crystal & symmetry & functional & remark & result & measured \\
\hline
Li2Sr3B26 & Cmmm & r2SCAN meta-GGA & - & rigidity modulus 116 GPa; Young's modulus E 278 GPa & - \\
Cs2TlBiSe3 & #198 & r2SCAN+rVV10 & - & elongation of the Wulff shape 1; ECS flatness 1; fraction of the Wulff shape covered by the predominant {hkl} family 43 %; average surface energy of the equilibrium crystal shape 0.30 J m-2; formation energy of a 5-nanometer particle -0.838 eV per atom; Wulff crystal sphericity 0.94 & - \\
MnCo4Ga3 & #47 & r2SCAN meta-GGA & - & rigidity modulus 94 GPa; Young's modulus E 239 GPa & - \\
CaSF & #64 & r2SCAN meta-GGA & - & E_f -2.9 eV per atom & - \\
Ni4Ga2Ge5 & R3m & r2SCAN meta-GGA & - & E_f -0.2 eV per atom & - \\
CaCdHf2O6 & Pmc21 & r2SCAN meta-GGA & - & cell volume per atom 13 A^3/atom & - \\
GaPO4 & Pna21 & a search for surface states (r2SCAN) & - & calculated portion of the bandgap spanned by surface states 0.33 eV; calculated in-gap extent of occupied surface states above the bulk VBM 0.30 eV; calculated in-gap extent of unoccupied surface states below the bulk CBM 0.03 eV & - \\
VCr4Ga2Ge2C3 & #160 & DFT-LDA & - & bulk modulus B 195 GPa & - \\
Pd3Au & #194 & r2SCAN meta-GGA & - & bulk modulus B 175 GPa & - \\
Pm8Al3N6 & P2/m & r2SCAN meta-GGA & 4f levels left out & calculated energy gap 0.0 eV & - \\
Sr3Sc4O9 & #146 & r2SCAN meta-GGA & - & bulk modulus B 133 GPa & - \\
Au4HgSb12 & Im-3 & r2SCAN meta-GGA & - & cell volume per atom 28 A^3/atom & - \\
InAlN2 & #33 & G0W0@r2SCAN (with r2SCAN's spin-orbit coupling added) & - & smallest direct bandgap in single-shot GW (G₀W₀) with spin–orbit effects 3.11 eV; calculated difference between the direct and fundamental band gaps (G0W0+SOC) 0.00 eV & - \\
Li2BaS2 & #139 & r2SCAN meta-GGA & - & cell volume per atom 20 A^3/atom & - \\
AuTi15O32 & #12 & r2SCANh & - & calculated energy gap 1.4 eV & - \\
IrSiS & #14 & HSE06 hybrid DFT & - & calculated energy gap 0.5 eV & - \\
Co2ZnGa4Ge(111) surface & #2 & r2SCAN meta-GGA & on the ZnGa2 side of (111), nearest to Co & DFT-r2SCAN reaction barrier for H2 dissociation starting from the free molecule and clean surface 0.1 eV & - \\
Ba3TiO5 & #140 & HSE06 hybrid DFT & - & E_f -3.0 eV per atom & - \\
LuZr2NiPt2Sn2Bi & #20 & HSE06 with spin-orbit coupling & - & Eg,dir − Eg (HSE06+SOC) 0.05 eV; Eg(HSE06) − Eg(HSE06+SOC) 0.09 eV & - \\
Zr2Ni3Si5 & Ibam & r2SCAN meta-GGA & - & cell volume per atom 14 A^3/atom & - \\
AgZn2GaTe4 & #121 & HSE06 hybrid DFT & - & calculated minimum direct band gap 1.72 eV; calculated electronic band gap Eg with SOC included 1.45 eV & - \\
LiW3O9F & #9 & r2SCAN meta-GGA & - & bulk modulus B 113 GPa & - \\
orthorhombic GdNiO3(121) surface & - & r2SCAN meta-GGA & - & Ead (intact H2, r2SCAN) -0.13 eV & - \\
Sr4PdSe3 & #166 & r2SCANh & - & cell volume per atom 31 A^3/atom & - \\
Zn8B12O25 & #215 & r2SCAN+rVV10 & - & bulk modulus B 170 GPa & - \\
LaNdO3 & Pna21 & PBE0 & - & cell volume per atom 17 A^3/atom & - \\
CaSb2O4 & P42/mbc & r2SCAN meta-GGA & - & volumetric mass density 4.41 g cm⁻³; signed distance to the hull of all other phases (positive above) 52 meV atom⁻¹; cohesion energy 4.62 eV per atom & - \\
MnCo2Si2 & #164 & r2SCAN meta-GGA & - & total magnetic moment per atom 0.0 Bohr magnetons per atom & - \\
Tl3LuIn2Se6(001) surface & #12 & r2SCAN+rVV10 & - & surface energy per unit area 0.3 J m-2 & - \\
Ag4HgCdGe2S8 & #81 & r2SCAN meta-GGA & - & donor level depth EC − ED (hydrogenic model) 16.8 meV; donor Bohr radius 37.5 Å; static dielectric constant for point-charge screening 11.4 & - \\
Zn2Mo3O8 & #186 & HSE06 hybrid DFT & - & calculated minimum direct band gap 2.92 eV; calculated electronic band gap Eg with SOC included 2.91 eV & smallest direct gap 1.9 eV (single crystal, photoelectrochemical photocurrent spectrum), band gap 1.75 eV (polar hexagonal A2Mo3O8 (kamiokite type), single crystal, optical transmittance) \\
LiBiMg7Sn3O16 & #1 & HSE06 hybrid DFT & - & calculated minimum direct band gap 3.05 eV & - \\